First-principles data

formula; space group; case; functional; remark; result; experimental value
MgGeO2; C2/m; -; PBE; -; average distance from the Ge site to its 4 nearest neighbors 2.262 Å; -
NbPb2ScO6; Amm2; (001)-plane biaxial strain: +1%; LAK; -; V/N 14.7 Å³ per atom; -
A15 GaMo3; -; -; PBE; -; N(E) within ~0.2 eV of EF 0.460 states/eV per atom; -
Cu2Ag3Cl5; C2/m; (010)-plane biaxial strain: -2%; PBEsol; -; E(ε) − E(0) 2.507 meV atom⁻¹; -
VInTe4; P-6m2; AFM, alternating (10-10) planes; PBE+D3(BJ); -; "ρ 7.057 g cm⁻³; mean nearest-neighbour distance 2.837 Å"; -
NbZr3C4; R-3m; (0001)-plane biaxial strain: +2%; revTPSS; -; N(E) within ~0.2 eV of EF 0.276 states/eV per atom; -
TiBi2SrO6; P4/mmm; -; WC; doubtful: it includes the strain energy of another functional's geometry; formation energy from the elements -1.18 eV atom⁻¹; -
SnAg2Li; P4_2/mmc; -; r2SCAN; -; "ρ 7.729 g cm⁻³; mean nearest-neighbour distance 2.798 Å; cell parameter a 6.678 Å; c 6.579 Å"; -
CaBe3O8; R-3; -; SevenNet-l3i5 (machine-learned potential); without LO-TO splitting; highest Γ-point phonon frequency 1599 cm⁻¹; -
löllingite-type ruthenium diarsenide; -; -; PBE; -; electron band mass 0.73 m_0; -
ordered KCl0.5Br0.5; R-3m; in the unit cell of Tl2ClBr; PBEsol; without LO-TO splitting; highest Γ-point phonon frequency 144 cm⁻¹; -
K2NiF4-type CrSr2O4; -; -; SevenNet-l3i5 (machine-learned potential); -; V/N 13.4 Å³ per atom; CrSr2O4 (Pna21): volume = 14.80 Å³/atom (diffraction)
NbTaLi2O6; R-3; (0001)-plane biaxial strain: -1.5%; HSE06@PBE; -; theoretical energy band gap 4.76 eV; -
MgBi; P-6m2; +2% biaxial strain in the (0001) plane, other dimensions held; r2SCAN; "doubtful: it relaxed to a cell whose proportions differ from the given one's by over 8%; without LO-TO splitting"; highest Γ-point phonon frequency 172 cm⁻¹; -
AlB2-type scandium diboride; P6/mmm; pressure: 12 GPa; LDA; -; "N(E) within ~0.2 eV of EF 0.291 states/eV per atom; mean Fermi velocity ⟨vF⟩ 6.204 10⁵ m/s"; -
CuInO; Cmme; -; PBE; doubtful: the average over energy may be far from the value at the Fermi level itself, and can even change the other way; N(E) within ~0.4 eV of EF 0.155 states/eV per atom; -
GaInAsBi; P3m1; (11-20)-plane biaxial strain: +1%; LDA; -; out-of-plane strain normal to (11-20) -0.671 %; -
Nb2SrBa3O9; P6_3/mmc; biaxially strained by -2.25% in the (0001) plane, cell otherwise fixed; PET-OMat-S+D3(BJ) (machine-learned potential); -; "E(ε) − E(0) 12.01 meV atom⁻¹; avg. in-plane stress (+ = tension) -5.303 GPa"; -
sodium bismuth titanate; C2/m; (100)-plane biaxial strain: +2%; LDA; doubtful; hole effective mass (harmonic mean over directions) 1.246 m_0; -
Na4LiF5; I4/mmm; -1% biaxial strain in the (001) plane; r2SCAN; -; V/N 11.3 Å³ per atom; -
GaAl5As4Sb2; P1; (100)-plane biaxial strain: -2%; PBE0@PBE; -; theoretical minimum direct energy gap 2.143 eV; -
LiCAF (LiCAF); -; (0001)-plane biaxial strain: +2%; PBE; -; "cell parameter a 5.174 Å; c 9.579 Å; ρ 2.812 g cm⁻³; mean nearest-neighbour distance 1.917 Å; distance from fluorine to the closest atom in its first coordination shell 1.838 Å; d_max from F to its first coordination shell 2.072 Å"; "unstrained LiCaAlF6 (P-31c): a = 5.008, c = 9.643 Å; unstrained LiCaAlF6 (trigonal, P-31c): density = 2.99 g/cm³ (300 K)"
Sn4ZrS8Se2; P3m1; (0001)-plane biaxial strain: +0.5%; HSE06@PBE; -; theoretical minimum direct energy gap 1.929 eV; -
AlScY2N4; R3m; -; LAK; -; theoretical minimum direct energy gap 1.775 eV; -